| formula | space group | system | functional | remark | result | observed |
|---|---|---|---|---|---|---|
| ZnSiO₃ | Ibam, #72 | substitutional Cu on the Zn site (Cu_{Zn}), on 1 of 8 sublattice sites | r2SCAN meta-GGA | - | net spin moment of the cell 1 μB; largest spin moment on one atom 0.722 μB | - |
| Pd₂BaGe | R3̄m, #166 | (112̄0) slab, thickness t = 4.4 Å | GGA-PBEsol | - | surface energy 0.9 J/m² | - |
| W₂La₂O₉ | P1̄, #2 | substitutional Sc on the W site (Sc_{W}) (5-fold site), on 1 of 4 sublattice sites | r2SCAN meta-GGA | - | net spin moment of the cell 3 μB; largest spin moment on one atom 0.751 μB | - |
| 2H-AlCuO₂ | P6₃/mmc, #194 | (101̄0) slab, thickness t = 9.9 Å | HSE06 hybrid DFT | - | calculated smallest direct gap 3.668 eV | - |
| BiCuS₂ | Fdd2, #43 | - | r2SCAN meta-GGA | - | volume 22 Å³ per atom | BiCuS2 (Pnma): volume 21.85 Å³/atom (diffraction) |
| InZnF₆ | R3̄, #148 | (112̄0) slab, thickness t = 10.5 Å | DFT-LDA | - | density of states within about 0.2 eV of the Fermi level 1.078 states/eV per atom | - |
| AlIn₂Sr₂ | C2/m, #12 | (001) slab, thickness t = 10.5 Å | HSE06 hybrid DFT | - | density of states within about 0.2 eV of the Fermi level 0.401 states/eV per atom | - |
| hexagonal Ti₅Si₃ | - | - | r2SCAN meta-GGA | - | density of states within about 0.4 eV of the Fermi level 0.633 states/eV per atom | - |
| R-Nb2O5 | C2/m | (010) surface, 3.8 Å film | r2SCAN meta-GGA | - | surface energy 0.7 J/m² | - |
| Pt₂Te | P6₃/mmc, #194 | (0001) slab, thickness t = 4.3 Å | HSE06 hybrid DFT | - | calculated band gap 0.0 eV | - |
| Al₈C₃N₄ | R3̄m, #166 | substitutional Cl on the C site (Cl_{C}) (4-fold site), on 1 of 12 sublattice sites | EV93 | - | density of states within about 0.4 eV of the Fermi level 0.091 states/eV per atom | - |
| CaPdNiAl5 | Imm2 | - | r2SCAN meta-GGA | - | lattice constant a 3.960 Å; lattice constant b 7.254 Å; lattice constant c 9.697 Å; density 4.054 g/cm³; mean distance to the nearest neighbour 2.496 Å; shortest distance between two atoms 2.277 Å | - |
| ZrV2Ru3 | P4/mmm | (110) surface, 4.2 Å film | r2SCAN meta-GGA | - | work function 4.3 eV | - |
| Sc4Ru2PdGa | R-3m | (11-20) surface, 6.8 Å film | HSE06 hybrid DFT | - | calculated band gap 0.0 eV | - |
| PdCo₂ | P6̄2m, #189 | (101̄0) slab, thickness t = 7.8 Å | HSEsol | - | work function 4.4 eV | - |
| Al₄In₃As₄Sb₃ | Cm, #8 | neutral In antisite on the Sb site (In_{Sb}) (site 1 of 3), calculated in a cell of 42 atoms | optB86b-vdW | doubtful: the moment doesn't fit the electron count, so bands are partly filled on this k-mesh | net spin moment of the cell 1.11 μB; largest spin moment on one atom 0.140 μB | - |